Simulation summary

TiRhGa in P6$_{3}$/mmc, no. 194 | r²SCAN | electric field gradient V$_{zz}$ at Ga: 5.80 ×10²¹ V/m² | (V$_{xx}$ − V$_{yy}$)/V$_{zz}$ at the Ga site: 0.01 | modulus of the gallium nuclear quadrupole coupling e²Qq/h: 24.0 MHz | highest pure quadrupole resonance frequency of gallium: 12.0 MHz
orthorhombic perovskite SrZrO$_{3}$ in Pnma, no. 62 | r²SCAN | electric field gradient V$_{zz}$ at Sr: -4.57 ×10²¹ V/m² | (V$_{xx}$ − V$_{yy}$)/V$_{zz}$ at the Sr site: 0.44 | modulus of the strontium nuclear quadrupole coupling e²Qq/h: 33.7 MHz | highest pure quadrupole resonance frequency of strontium: 5.53 MHz | electric field gradient V$_{zz}$ at Zr: 1.22 ×10²¹ V/m² | (V$_{xx}$ − V$_{yy}$)/V$_{zz}$ at the Zr site: 0.41 [observed: field gradient asymmetry 0.62 (for Sr, by nuclear magnetic resonance), quadrupole coupling 31.2 MHz (for Sr, for ⁸⁷Sr, by nuclear magnetic resonance)]
TiV$_{6}$W$_{5}$ in Immm, no. 71 | r²SCAN | electric field gradient V$_{zz}$ at Ti: 0.58 ×10²¹ V/m² | (V$_{xx}$ − V$_{yy}$)/V$_{zz}$ at the Ti site: 0.42 | modulus of the titanium nuclear quadrupole coupling e²Qq/h: 3.48 MHz | highest pure quadrupole resonance frequency of titanium: 0.731 MHz
Sr2LaMg in P4mm | r²SCAN | electric field gradient V$_{zz}$ at La: 3.84 ×10²¹ V/m² | (V$_{xx}$ − V$_{yy}$)/V$_{zz}$ at the La site: 0.00 | modulus of the lanthanum nuclear quadrupole coupling e²Qq/h: 19.1 MHz | highest pure quadrupole resonance frequency of lanthanum: 4.10 MHz | electric field gradient V$_{zz}$ at Mg: 0.33 ×10²¹ V/m² | (V$_{xx}$ − V$_{yy}$)/V$_{zz}$ at the Mg site: 0.00
Rb$_{3}$SbO$_{3}$Se in R3c, no. 161 | r2SCAN+rVV10 | electric field gradient V$_{zz}$ at Rb: 6.63 ×10²¹ V/m² | (V$_{xx}$ − V$_{yy}$)/V$_{zz}$ at the Rb site: 0.90 | modulus of the rubidium nuclear quadrupole coupling e²Qq/h: 21.4 MHz | highest pure quadrupole resonance frequency of rubidium: 12.0 MHz | electric field gradient V$_{zz}$ at Sb: 6.89 ×10²¹ V/m² | (V$_{xx}$ − V$_{yy}$)/V$_{zz}$ at the Sb site: 0.00
CoSbTe3 in Pnma | r2SCAN+rVV10 | electric field gradient V$_{zz}$ at Co: -2.02 ×10²¹ V/m² | (V$_{xx}$ − V$_{yy}$)/V$_{zz}$ at the Co site: 0.60 | modulus of the cobalt nuclear quadrupole coupling e²Qq/h: 20.5 MHz | highest pure quadrupole resonance frequency of cobalt: 4.23 MHz | electric field gradient V$_{zz}$ at Sb: -14.9 ×10²¹ V/m² | (V$_{xx}$ − V$_{yy}$)/V$_{zz}$ at the Sb site: 0.42
LiFeInF$_{6}$ in P4$_{2}$nm, no. 102 | r2SCAN+U | electric field gradient V$_{zz}$ at Li: -0.068 ×10²¹ V/m² | (V$_{xx}$ − V$_{yy}$)/V$_{zz}$ at the Li site: 0.14 | modulus of the lithium nuclear quadrupole coupling e²Qq/h: 0.066 MHz | highest pure quadrupole resonance frequency of lithium: 0.033 MHz | electric field gradient V$_{zz}$ at Fe: 18.4 ×10²¹ V/m² | (V$_{xx}$ − V$_{yy}$)/V$_{zz}$ at the Fe site: 0.22
Zr$_{6}$AgTe$_{2}$ in P$\bar{6}$2m, no. 189 | r²SCAN | electric field gradient V$_{zz}$ at Ag: -1.86 ×10²¹ V/m² | (V$_{xx}$ − V$_{yy}$)/V$_{zz}$ at the Ag site: 0.00 | electric field gradient V$_{zz}$ at Te: -1.16 ×10²¹ V/m² | (V$_{xx}$ − V$_{yy}$)/V$_{zz}$ at the Te site: 0.00